| compound | space group | system | method | remark | total magnetic moment per atom [Bohr magnetons per atom] | observed |
|---|---|---|---|---|---|---|
| intermetallic Pt$_{2}$NiGa | P4/mmm, no. 123 | shear strain of +4.5% between the [001] and [100] directions | LDA (VWN) | - | 0.00 | - |
| cobalt vanadium oxide CoVO$_{3}$ | Cmcm, no. 63 | - | MVS | - | 0.80 | - |
| CuAgMnSiTe$_{4}$ | I$\bar{4}$, no. 82 | using the CuAgHgSiTe$_{4}$ cell parameters | DFT-LDA | - | 0.62 | - |
| strontium cobalt fluoride SrCoF$_{6}$ | R$\bar{3}$m, no. 166 | - | r2SCAN meta-GGA | - | 0.62 | - |
| VS2 | P63mc | - | DFT (PBEsol) | - | 0.17 | - |
| intermetallic CoPt$_{3}$ | Pm$\bar{3}$m, no. 221 | -1.5% biaxial strain parallel to (001) | DFT-LDA | - | 0.71 | unstrained Co0.25Pt0.75 (Pm-3m): saturation moment per atom 0.61 μB |
| cubic perovskite lanthanum ferrite | - | - | r2SCAN meta-GGA | - | 0.85 | LaFeO3 (orthorhombic perovskite, Pnma): saturation moment per atom 0.0088 μB (single crystal, in a saturating field, weak ferromagnetic moment of canted antiferromagnet) |
| intermetallic PdNi$_{2}$Zn | P4/mmm, no. 123 | - | HSE06 hybrid DFT | - | 0.44 | - |
| molybdenum vanadium selenide MoVSe$_{4}$ | P$\bar{6}$m2, no. 187 | - | BEEF-vdW | - | 0.16 | - |
| Sr$_{2}$MnO$_{2}$F$_{2}$ | I4/mmm, no. 139 | - | BLYP | not the ground state | 0.45 | - |
| lithium gadolinium platinum germanide LiGdPtGe$_{2}$ | I$\bar{4}$m2, no. 119 | - | DFT (PBEsol) | - | 1.41 | - |
| intermetallic Mn$_{2}$PtNi$_{9}$ | P$\bar{3}$m1, no. 164 | - | HSE12 | - | 1.36 | - |
| CoNi2Ga | P4/mmm | - | LAK | - | 0.60 | - |
| MnPb | P213 | - | PBEsol+SOC | - | 1.87 | - |
| Na$_{2}$RuClBr$_{5}$ | I4mm, no. 107 | - | DFT (PBEsol) | - | 0.22 | - |
| Co2Ni2GeSi | P4mm | - | AM05 | - | 0.07 | - |